Q: What does HSE06 give for RbVCl6 (F-43m)?
A: The calculated E_g is 1.84 eV.

Task: estimate the r2SCAN result for dicopper antimonide (I4/mmm).
Answer: calculated E_g 0.00 eV
When Cu2Sb (P4/nmm) is measured, the band gap is 0 eV (a metal, no gap).